First-principles data

Q: What does PBEsol give for RuNiGe in P4/nmm, #129 (remark: without LO-TO splitting)?
A: The highest phonon wavenumber at q = 0 (without LO–TO splitting) is 286 cm⁻¹.

Task: estimate the PET-OMat-S (machine-learned potential) result for TiCu2Al in Fm-3m, #225 (biaxially strained by +1.6% in the (001) plane) (remark: without LO-TO splitting).
Answer: highest phonon wavenumber at q = 0 (without LO–TO splitting) 292 cm⁻¹

In experiments on unstrained BP (zinc blende, F-43m), the highest zone-centre phonon is 794 cm⁻¹ (300 K, Raman scattering).
Task: estimate the PET-OMat-S (machine-learned potential) result for wurtzite BP in P63mc (-0.8% uniaxial strain along [11-20]) (remark: without LO-TO splitting).
Answer: highest phonon wavenumber at q = 0 (without LO–TO splitting) 807 cm⁻¹

Task: estimate the rVV10 result for SrGe2Cl6 in C2/m, #12 (remark: without LO-TO splitting).
Answer: highest phonon wavenumber at q = 0 (without LO–TO splitting) 229 cm⁻¹

Task: estimate the r2SCAN+D3(BJ) result for VMoSSe3 in P3m1 (remark: without LO-TO splitting).
Answer: highest phonon wavenumber at q = 0 (without LO–TO splitting) 435 cm⁻¹

Task: estimate the EAM (force field) result for TaTiW in Imma (remark: without LO-TO splitting).
Answer: highest phonon wavenumber at q = 0 (without LO–TO splitting) 443 cm⁻¹

Q: What does rVV10 give for ZrMoS2Te2 in P3m1, #156 (remark: without LO-TO splitting)?
A: The highest phonon wavenumber at q = 0 (without LO–TO splitting) is 354 cm⁻¹.

Q: What does PET-OMat-S (machine-learned potential) give for CdAs2 in I4122 (-0.75% uniaxial strain along [110]) (remark: without LO-TO splitting)?
A: The highest phonon wavenumber at q = 0 (without LO–TO splitting) is 243 cm⁻¹.